DFT results

SrCa in P-6m2 was studied in DFT-r2SCAN, where its rigidity modulus equals 7 GPa and its modulus of elasticity in tension equals 18 GPa. ZnCd$_{2}$S$_{3}$ in Imm2 was studied in DFT-r2SCAN, where its rigidity modulus equals 22 GPa and its modulus of elasticity in tension equals 59 GPa. As measured, TiB (Pnma) has a Young's modulus of 467 GPa. Within DFT-r2SCAN, TiB in Pnma is found to have a rigidity modulus of 202 GPa and a modulus of elasticity in tension of 462 GPa. ZrBa$_{6}$S$_{8}$ in Fm-3m was studied in DFT-r2SCAN, where its rigidity modulus equals 25 GPa and its modulus of elasticity in tension equals 63 GPa. Al$_{5}$Cu$_{2}$Dy in Immm was studied in DFT-r2SCAN, where its rigidity modulus equals 67 GPa and its modulus of elasticity in tension equals 166 GPa. AlGaAg$_{2}$S$_{4}$ in I-4 was studied in DFT-r2SCAN, where its rigidity modulus equals 20 GPa and its modulus of elasticity in tension equals 55 GPa. Sc$_{2}$Cu$_{2}$Ba$_{4}$O$_{9}$ in Fmmm was studied in DFT-r2SCAN, where its rigidity modulus equals 48 GPa and its modulus of elasticity in tension equals 124 GPa. Fe$_{4}$MnHf in F-43m was studied in DFT-r2SCAN, where its rigidity modulus equals 78 GPa and its modulus of elasticity in tension equals 197 GPa. AlZn$_{2}$CuSe$_{4}$ in I-42m was studied in r2SCAN+rVV10, where its rigidity modulus equals 30 GPa and its modulus of elasticity in tension equals 80 GPa. Cr$_{3}$Sr$_{2}$As$_{2}$O$_{2}$ in I4/mmm was studied in DFT-r2SCAN, where its rigidity modulus equals 55 GPa and its modulus of elasticity in tension equals 134 GPa. As measured, InSb (F-43m) has a shear modulus of 22.1 GPa (isotropic average of measured elastic constants). As measured, InSb (zincblende, F-43m) has a Young's modulus of 61.9 GPa (isotropic polycrystal average). Within DFT-r2SCAN, wurtzite InSb is found to have a rigidity modulus of 22 GPa and a modulus of elasticity in tension of 57 GPa. Within DFT-r2SCAN, α-Ga$_{4}$GeO$_{8}$ in C2/m is found to have a rigidity modulus of 82 GPa and a modulus of elasticity in tension of 214 GPa. BiPr$_{2}$O$_{2}$ in I4/mmm was studied in DFT-r2SCAN, where its rigidity modulus equals 32 GPa and its modulus of elasticity in tension equals 84 GPa. Within DFT-r2SCAN, Ta$_{4}$Ba$_{3}$O$_{12}$ in Im-3m is found to have a rigidity modulus of 121 GPa and a modulus of elasticity in tension of 302 GPa.